[DFT-r2SCAN] tetragonal Zr₃Ge₂As (I-4m2): ρ_calc = 7.07 g/cm^3, formation energy with respect to competing phases = 36 meV/atom, energy of cohesion = 5.61 eV/atom, total DOS at the Fermi energy = 0.53 per eV per atom
[DFT-HSE06] triclinic La₁₁AuNb₄O₂₈ (P1): calculated band gap = 3.70 eV
[DFT-r2SCAN] orthorhombic Mn₂FeRh₄Sb (Pmmn): net magnetic moment μ = 1.87 Bohr magnetons per atom
[DFT-r2SCAN] KSrSc6Au8Ge8 (P3m1): ΔEf = -0.72 eV/atom
[DFT-r2SCAN] (110)-oriented tetragonal Cu₂NiAl surface (P4mm): r²SCAN ΔE_ads(H) = -0.55 eV, E_ads of CH₃ (r2SCAN) = 0.62 eV, E_ads(H) − E_ads(CH₃) (r²SCAN) = -1.18 eV
[DFT-r2SCAN] UFe2SiC (Cmcm): average volume per atom = 13.6 Å³/atom
[r2SCAN+rVV10] zinc-blende ZnO: hole effective mass in the lightest direction = 1.56 m0, highest hole effective mass in any crystal direction = 1.56 m0, energy separation between the VBM and the opposite-spin valence band edge = 0.00 eV, VB1–VB2 splitting at the VBM = 0.00 eV; vs measured: ZnO (wurtzite, P63mc): hole mass = 0.59 m_e (single value)
[DFT-r2SCAN] triclinic TaMo₅HTe₈ (P-1): ΔEf = -0.31 eV/atom
[DFT-r2SCAN] trigonal Lu₃Ni₂₅ (P3m1): ΔEf = -0.15 eV/atom
[DFT-r2SCAN] Ba2Sn3O8 (C2/m), neutral O vacancy: M_tot(with vacancy) − M_tot(pristine) = 0.00 μ_B
[DFT-PBEsol] Cu24AsSe6S5 (P1): net magnetic moment μ = 0.00 Bohr magnetons per atom
[r2SCAN+rVV10] monoclinic Cs₃BAs₂ (C2/c): calculated band gap = 1.93 eV; vs measured: Cs3BAs2 (monoclinic): band gap = 1.8 eV (single crystal)
[DFT-PBEsol] HgRhO2 (R-3m): ΔEf = -0.61 eV/atom
[DFT-r2SCAN] trigonal AgAu₂Al₆ (P-3m1): calculated band gap = 0.00 eV
[DFT-HSE06] monoclinic CaAl₃BO₇ (P2₁/c): calculated band gap = 6.47 eV
[DFT-HSE06] monoclinic Gd₁₆AgCu₁₅O₄₈ (C2/m): ΔEf = -1.91 eV/atom
[DFT-r2SCAN] trigonal In₂SeS₂ (P-3m1): bulk modulus B0 = 25 GPa
[r2SCAN+rVV10] monoclinic ordered In₀.₅Al₀.₅Se (C2/c): ΔEf = -0.79 eV/atom
[DFT-r2SCAN] MgAu2HfO4 (P2/c): net magnetic moment μ = 0.00 Bohr magnetons per atom
[DFT-r2SCAN] monoclinic Mg₄TiMo₃O₁₂ (Cm): G-modulus = 80 GPa, Young's modulus = 207 GPa
[DFT-r2SCAN] MgNb2O4 (Pbcn): bulk modulus B0 = 171 GPa
[DFT-r2SCAN] tetragonal Sc₂Rh₃Bi₂ (P4/mmm): calculated band gap = 0.00 eV
[DFT-r2SCAN] orthorhombic Al₂SbO₅F (Pnma): r2SCAN-calculated ε_inf = 3.31
[DFT-r2SCAN] ScPtGe (Pnma): net magnetic moment μ = 0.00 Bohr magnetons per atom
[DFT-r2SCAN] (10-1)-oriented triclinic Ba₁₈AgN₆F₁₇ surface (P1) (remark: may be polar): surface energy σ = 0.27 J/m²
[DFT-r2SCAN] tetragonal ordered Sn₀.₅Si₀.₅S₂ (I-4): bulk modulus B0 = 21 GPa
[r2SCAN+rVV10] orthorhombic zinc diselenite (Pbcn): bulk modulus B0 = 74 GPa
[DFT-r2SCAN] rhombohedral La₂YO₄ (R-3m): net magnetic moment μ = 0.00 Bohr magnetons per atom
[RPBE] (001)-oriented tetragonal BaCu₉Ge₄ surface (I4/mcm): E_ads(H) from RPBE = -0.12 eV, E_ads of OH (RPBE) = -0.48 eV, energy of adsorption of H minus that of OH using the Hammer–Hansen–Nørskov revised PBE (RPBE) functional = 0.36 eV
[r2SCAN+rVV10] (111)-oriented tetragonal NaSr₂SbTe surface (P4/nmm): surface energy σ = 0.53 J/m²
[DFT-HSE06] hexagonal tungsten sulfoselenide (P-6m2): calculated direct gap Eg^dir = 1.19 eV, calculated Eg (with SOC) = 0.88 eV; vs measured: WSeS (P3m1): optical gap = 1.89 eV (film, 1 layer, 4 K, reflectance contrast and photoluminescence); WSeS (alloy, P63/mmc): optical gap = 1.77 eV (1 layer, micro-photoluminescence peak)
[DFT-HSE06] orthorhombic Nd₂CuInS₅ (Pnma) (remark: 4f levels left out): calculated band gap = 1.87 eV